Calculated properties

tetragonal KN<sub>3</sub> by HSEsol -> energy of formation -0.13 eV/atom; vs measured: formation enthalpy = -0.33 kcal/mol
kagome Fe<sub>3</sub>Sn<sub>2</sub> by r2SCAN -> volume 16.4 Å³/atom
In6S7 (P21/m) by r2SCAN -> lattice constant c 17.384 Å, cell angle β 101.99 degrees; vs measured: c = 17.166 Å (on the paper's own axes)
CuSe<sub>3</sub>Br (Pmna, orthorhombic) by vdW-DF2, Reuss's bound, as under hydrostatic pressure -> bulk modulus 16 GPa